First-principles data

| Crystal | Symmetry | expt. | Functional | Formation energy per atom [eV/atom] |
|---|---|---|---|---|
| zinc-blende GaP | F-43m | formation enthalpy = -103 kJ/mol, or -0.535 eV per atom (from red phosphorus, at 298 K, by solution calorimetry in liquid tin) | RPA@r2SCAN | -0.53 |
| Na2LiTaO4 | Cm | - | PBEsol | -2.32 |